Calculated properties

MgAgAs-type LuAuSn | MACE-MPA-0 (machine-learned potential) | lowest q = 0 optical phonon frequency ν$_{opt}$ (minus sign if imaginary) 115.8 cm⁻¹
SiSe$_2$ (Pa$\bar{3}$, cubic) | rev-vdW-DF2 | volume 19.8 Å3/atom; vs experimental value: SiSe2 (Ibam): volume 28.25 Å³/atom (diffraction)
Pb$_2$TiFeO$_6$ (P4/mmm, tetragonal) | DFT-PBE | magnetization M 0.34 Bohr magnetons per atom
BaMg$_2$P$_2$ (P$\bar{3}$m1, trigonal), (10$\bar{1}$0) in-plane biaxial strain of +2.4% | GW (G₀W₀@LDA) | theoretical band gap 1.77 eV
ordered Mg$_{0.5}$Zn$_{0.5}$O (P$\bar{6}$m2, hexagonal) | DFT-PBEsol | bulk modulus K 144 GPa
KInTe$_2$ (I4/mcm, tetragonal) | DFT-r2SCAN | enthalpy of formation -0.89 eV per atom
In$_2$GaN$_3$ (P3m1, trigonal), applied [1$\bar{1}$00]–[0001] shear of +4.5% | GFN1-xTB (tight binding) | strain energy per atom 2.787 meV/atom | shearing stress (τ) 1.255 GPa
CaMgNH (I$\bar{4}$m2, tetragonal) | DFT-r2SCAN | mass per unit volume 2.469 g/cm³ | average nearest-neighbor distance 2.248 angstrom | a-axis lattice constant 4.640 angstrom | unit-cell edge length c 9.920 angstrom | average H-site bond length (4 nearest neighbors) 2.337 angstrom